DFT results

- zincblende BP (F-43m), +2.25% biaxial strain in the (001) plane, other dimensions held: PET-OMat-S (machine-learned potential) (remark: without LO-TO splitting) highest zone-center phonon frequency 768 cm⁻¹ [measured: unstrained BP (zinc blende, F-43m): highest zone-centre phonon = 794 cm⁻¹ (300 K, Raman scattering)]
- CaLiHGeO₄ (P2₁): PBE+D3(BJ) computed band gap 4.02 eV
- B2NP (R3m): MS2 mean electron effective mass 0.40 electron masses
- Cs2FeAs2O7 (Cc): DFT (r2SCAN) net magnetic moment 0.00 μB per atom
- GaB3As2Sb2 (P3m1), +1.6% uniaxial strain along [0001], other dimensions held: SevenNet-l3i5 (machine-learned potential) energy relative to the unstrained cell 2.626 meV/atom, uniaxial stress, positive in tension 2.889 GPa
- ordered Mg₀.₈₇₅Zn₀.₁₂₅O (P2/m), +3% biaxial strain in the (010) plane, other dimensions held: DFT-PBE mean distance to the nearest neighbour 2.158 Å, shortest distance from O to its first shell of neighbours 2.145 Å, longest distance from O to its first shell of neighbours 2.224 Å
- strontium zinc nitride (Sr₂ZnN₂) (I4/mmm), -2% biaxial strain in the (100) plane: DFT-PBEsol (remark: doubtful) hole mass (harmonic mean over directions) 0.763 m_e
- Sn3GeS4 (Cm): DFT (LDA) (remark: without LO-TO splitting) highest zone-center phonon frequency 284 cm⁻¹
- zinc tin nitride (ZnSnN₂) (P3m1): CHGNet 0.3.0 (machine-learned potential) volume 14.1 Å³ per atom
- ordered Sn₀.₅Si₂Ge₁.₅C (Cm), -1% biaxial strain in the (001) plane: MACE-MPA-0 (machine-learned potential) energy relative to the unstrained cell 1.356 meV/atom, mean in-plane stress, positive in tension -1.241 GPa
- LiZnAuSn intermetallic (F-43m), at 4.5 GPa: DFT-PBEsol volume 16.3 Å³ per atom
- Ni₂Pt₂Co₂FeMn (P4/mmm): DFT-PBEsol density of states within about 0.4 eV of the Fermi level 0.985 states/eV per atom, spin polarisation near the Fermi level -22.28 %, largest spin moment on one atom 3.272 μB
- CrTaTe4 (P2/m), +2% uniaxial strain along [010]: DFT (LDA) net magnetic moment 0.41 μB per atom
- orthorhombic PbCsBr₃ (Pnma), -1% uniaxial strain along [100]: MACE-MPA-0+D3(BJ) (machine-learned potential) volume 37.7 Å³ per atom [measured: unstrained PbCsBr3 (Pnma): volume = 39.66 Å³/atom (293 K, diffraction)]
- ZrTiGe2Si2 (P2), +1% biaxial strain in the (001) plane: DFT (r2SCAN) longest distance from Zr to its first shell of neighbours 3.388 Å, strain normal to the (001) plane -0.378 %
- Bi₃AsSeTe₅ (Cm): mBJ (remark: doubtful) hole mass (harmonic mean over directions) 0.406 m_e